First-principles data

Formula & Space group & Method & Calculated E_gap [eV] & measured \\
\hline
monoclinic Cs₂PoO₃ & #14 & an optimally tuned hybrid with spin-orbit coupling & 5.2 & - \\
rhombohedral Mg₂Ti₃B₂O₄ & #166 & hybrid DFT (HSE06) & 0.0 & - \\
cubic lithium fluoride (LiF) & #225 & PBE0 & 12.3 & band gap = 13.6 eV (direct) \\
orthorhombic PdIBr & #31 & HSE06+D3 & 1.7 & - \\
LiPt2Cu & R3m & DFT (r2SCAN) & 0.0 & - \\
CsAlBr4 & Pnma & r2SCAN+rVV10 & 5.0 & - \\
hexagonal CaBeC & #194 & hybrid DFT (HSE06) & 0.1 & - \\
monoclinic CsSb₃Te₂ & #8 & r2SCAN+rVV10 & 0.6 & - \\
orthorhombic beryllium carbonate (BeCO₃) & #40 & hybrid DFT (HSE06) & 7.8 & - \\
monoclinic Na₅LuW₄O₁₆ & #12 & hybrid DFT (HSE06) & 6.4 & - \\
tetragonal SrZn(CN₂)₂ & #122 & DFT (PBEsol) & 3.8 & - \\
tetragonal barium diazide (Ba(N₃)₂) & #97 & DFT (r2SCAN) & 4.4 & - \\
orthorhombic CsCu₂Br₃ & #63 & hybrid DFT (HSE06) & 3.1 & optical gap = 3.89 eV (powder, photoluminescence excitation peak at room temperature) \\
tetragonal ScHfCuZn & #99 & DFT (PBEsol) & 0.0 & - \\
monoclinic ordered Sn₀.₅Ge₀.₅F₂ & #4 & hybrid DFT (HSE06) & 4.7 & - \\
tetragonal Hg₂GeS₄ & #121 & hybrid DFT (HSE06) & 2.1 & - \\
tetragonal Na₂BaNb₂O₇ & #139 & hybrid DFT (HSE06) & 2.8 & - \\
Rb3LuP2 & Ibam & an optimally tuned hybrid with spin-orbit coupling & 1.9 & - \\
tetragonal CsNa₂BAs₂ & #139 & DD-RSH-CAM with spin-orbit coupling & 2.9 & - \\
orthorhombic Cs₂B₄O₇ & #43 & DD-RSH-CAM with spin-orbit coupling & 8.6 & - \\
rhombohedral PtSnS & #146 & G0W0 with spin-orbit coupling & 1.2 & - \\
CuPt-ordered Ga₀.₅Al₀.₅As & - & an optimally tuned hybrid with spin-orbit coupling & 1.7 & - \\
K2O2 & Immm & hybrid DFT (HSE06) & 4.0 & - \\
RbNaTa2O6 & R3m & hybrid DFT (HSE06) & 3.8 & - \\